With r²SCAN+D3(BJ), we obtain for 2H-WS2 (P63/mmc) (+2.25% uniaxial strain along [11-20]) (remark: without LO-TO splitting) a maximum zone-center phonon frequency (no LO-TO splitting) of 439 cm-1. As measured, WS2 (P63/mmc) has a highest zone-centre phonon of 438 cm⁻¹ (at 300 K, by infrared reflectance, on a pressed pellet).
Calculations on rhombohedral Pd3SeS5 (No. 146) with SCAN+rVV10 yield a DOS near EF (about ±0.2 eV) of 0.244 states/eV per atom.